Computed values

| Formula | Space group | System | lab value | Theory | Remark | Result |
|---|---|---|---|---|---|---|
| B2 AlIr | - | neutral vacancy on the Ir sublattice (V_Ir), 32-atom cell, Al-rich | - | PBE | doubtful: it includes the strain energy of another functional's geometry | defect formation energy -0.84 eV |
| TiSn2Se6 | R-3 | sheet, 1 layer | - | rev-vdW-DF2 | doubtful: it includes the strain energy of another functional's geometry | energy of formation -0.45 eV/atom |
| ordered InTe0.5Se0.5 | R3m, no. 160 | under -4.5% of biaxial strain in the (0001) plane (on the ordered crystal's own axes) | - | LDA | - | theoretical widest gap near the Fermi level 0.434 eV; theoretical gap between filled and empty levels 0.434 eV |
| AlIn5N6 | P3m1, no. 156 | N-site Se (Se_N) (site 1 of 6), 1 in 18 | - | PBEsol | - | lattice constant a 3.503 Å; lattice constant c 17.20 Å; mean distance from the doped site to its 4 nearest neighbours 2.580 Å; change in volume per atom 4.098 % |
| BaPt2S3 | P4_12_12, no. 92 | neutral interstitial Li atom (Li_i), 24-atom cell, from the pure elements | - | SevenNet-l3i5+D3(BJ) (machine-learned potential) | - | defect formation energy -0.91 eV |
| ScInN2 | P4/mmm | (110) surface, 4.6 Å film | - | r²SCAN+D3(BJ)-ATM | - | surface energy 1.26 J/m2 |
| B2NP | P-4m2, no. 115 | P-site S (S_P), 12.5% S | - | HSE06 | doubtful | net spin moment of the cell 0.000 μB; largest spin moment on one atom 0.000 μB |
| cubic AlP | - | (110) surface, 9.7 Å film | - | PBE | - | electron affinity 4.67 eV |
| cubic Na3SbSe4 | - | (001) surface, 14.8 Å film | - | PBE | - | electron affinity 4.48 eV |
| Fe3Ta | Fm-3m, no. 225 | - | - | PET-OMat-S (machine-learned potential) | - | bulk modulus 176 GPa |
| Cu4TiW3 | I4mm, no. 107 | - | - | PET-MAD-S 1.6 (machine-learned potential) | - | shear modulus (Hill average) 63.70 GPa; Young's modulus (Hill average) 170.7 GPa; highest zone-centre vibration of the computed cell 261.8 cm⁻¹; energy of mixing from TiCu and WCu in the P4/nmm structure 21.88 meV/atom |
| GeO6Si2 | C222, no. 21 | - | - | MACE-MPA-0+D3(BJ) (machine-learned potential) | doubtful: the cell and its end members may not have kept one structure | energy of mixing from SiO2 and GeO2 in the P6222 structure 3.935 meV/atom |
| beta-N4Sn3 | P6_3/m, no. 176 | - | - | PBE | - | energy of formation 0.33 eV/atom |
| Co | Fm-3m, no. 225 | - | Co (cubic close-packed (fcc), nanocrystalline, Fm-3m): ordered moment = 1.8 μB (film, 21.6 nm, for Co, 300 K, SQUID magnetometry) | TPSS | - | density of states within about 0.4 eV of the Fermi level 1.059 states/eV per atom; spin polarisation near the Fermi level -69.98 %; largest spin moment on one atom 1.621 μB |
| Al3CdGaO8Zn | R3m, no. 160 | neutral interstitial F atom (F_i), 28-atom cell | - | PBE | - | net spin moment of the cell 1 μB; largest spin moment on one atom 0.549 μB |
| Hf2SSeTe2 | P3m1 | Zr substituting for Hf (site 2 of 4), 1 in 12 | - | PBE | doubtful: it includes the strain energy of another functional's geometry | substitution energy -0.15 eV |